MnCo7 in #225, (110) biaxial strain, ε = +1% by r2SCAN => magnetic moment 1.94 μB per atom
C18H4I4N4S4 in #2 by rVV10 => bulk modulus 17 GPa
Sc5SnS4 in #87 by PET-OMat-S (machine-learned potential) => formation energy -1.55 eV per atom
NiCuAl in #74, at 1.5 gigapascals by HSEsol => theoretical band gap 0.00 eV
CdHg2ZnTe4 in #160 by PBEsol => formation energy -0.13 eV per atom
UCo4Sn in #216, ε = +1.5% along [111], all other strain components zero by WC => theoretical band gap 0.00 eV
MoFeIr2 in #123 by r2SCAN (remark: without LO-TO splitting) => highest zone-center phonon 205 cm⁻¹
NaAlSe2 in I-42d, +1.6% uniaxial strain along [110] by PBEsol => volume 25.7 Å³ per atom; vs experimental value: unstrained NaAlSe2 (C2/c): volume = 24.88 Å³/atom (diffraction)
LaLiCdAs2 in #156, (0001) biaxial strain, ε = -1.5% by r2SCAN => theoretical smallest direct gap 1.419 eV
Ru2Ir3Co in #38 by rSCAN => density of states within about 0.2 eV of the Fermi level 0.961 states/eV per atom, spin polarisation near the Fermi level 8.42 %, largest spin moment on one atom 1.801 μB
TiNi6Ge6 in #191 by r2SCAN => magnetic moment 0.10 μB per atom
InGaSb2 in #123, +3% [110] uniaxial strain by r2SCAN (remark: doubtful: the k-mesh, or the interpolation on it, may be too coarse) => lattice constant c 5.929 Å, mean distance to the nearest neighbour 2.939 Å, shortest distance from Sb to its first shell of neighbours 2.939 Å, mean transverse strain -0.583 %
M-type LuTaO4 in C2/c, +2% biaxial strain in the (100) plane by HSE06 => theoretical smallest direct gap 5.923 eV, hole mass (harmonic mean over directions) 1.651 m_e, energy relative to the unstrained cell 9.281 meV/atom, mean in-plane stress, positive in tension 6.027 GPa
C in #166, +1.2% shear deformation between [1-100] and [11-20] by BEEF-vdW (remark: doubtful: the cell may not be fully relaxed) => energy relative to the unstrained cell 1.749 meV/atom, shear stress 4.803 GPa
Y2TaNbO8 in Pnc2, at 12 GPa by r2SCAN (remark: doubtful) => electron effective mass 1.43 electron masses
C2H8N2 in #14, at 2 gigapascals by HSE06+D3 (remark: doubtful) => hole mass (harmonic mean over directions) 1.097 m_e
LuAu2 in #191, ε = +3.6% along [0001], all other strain components zero by vdW-DF-cx => lowest optical phonon at the zone centre (negative if imaginary) 45.92 cm⁻¹
Al5As4Sb in R-3m by LDA (remark: doubtful) => density of states within about 0.2 eV of the Fermi level 0.307 states/eV per atom
Cu2CdGeSe2Te2 in #5, (010) biaxial strain, ε = -1.6% by GAM => energy relative to the unstrained cell 2.643 meV/atom, mean in-plane stress, positive in tension -0.869 GPa
Pd2AuAgSn4 in P-3m1, +1% uniaxial strain along [0001] by PBEsol => density of states within about 0.2 eV of the Fermi level 0.363 states/eV per atom, uniaxial stress, positive in tension 0.865 GPa
Sr2FeCrSe6 in #225 by r2SCAN => density of states within about 0.2 eV of the Fermi level 0.608 states/eV per atom, spin polarisation near the Fermi level 33.43 %, largest spin moment on one atom 3.441 μB
MgCdCo2Ni2In2 in #115 by HSE06 => theoretical band gap 0.00 eV
HfAuCu4 in #216 by PET-MAD-S 1.6 (machine-learned potential) => bulk modulus 149 GPa
ScTe2 in #71, +1.5% [010] uniaxial strain by MS-B86bl => density of states within about 0.2 eV of the Fermi level 0.323 states/eV per atom
WPt2Cd in #123 by PBEsol => density of states within about 0.4 eV of the Fermi level 0.494 states/eV per atom
layered LiNiO2 by r2SCAN => magnetic moment 0.25 μB per atom
Ta2NbMo5 in #139 by r2SCAN => lattice constant a 4.526 Å, lattice constant c 12.80 Å, density 11.84 g/cm³, mean distance to the nearest neighbour 2.765 Å
Ti4Al2CN in #162 by r2SCAN => density of states within about 0.4 eV of the Fermi level 0.409 states/eV per atom
W2Co3Ni3 in #155, biaxially strained by +2.25% in the (0001) plane, cell otherwise fixed by MVS => density of states within about 0.2 eV of the Fermi level 0.796 states/eV per atom
Mn3Ge in #194 by r2SCAN+SOC => magnetic moment 1.39 μB per atom; vs experimental value: Mn3Ge (D0_22, I4/mmm): saturation moment per atom = 0.23 μB (298 K, composition Mn3.4Ge)
Sc3Fe2Ru6Ni in #166 by PBEsol => spin polarisation near the Fermi level -19.48 %, largest spin moment on one atom 1.940 μB
Ba2MnB2O6 in #12, collinear AFM, moments changing sign from one (110) plane to the next by HSE06 => magnetic moment 0.00 μB per atom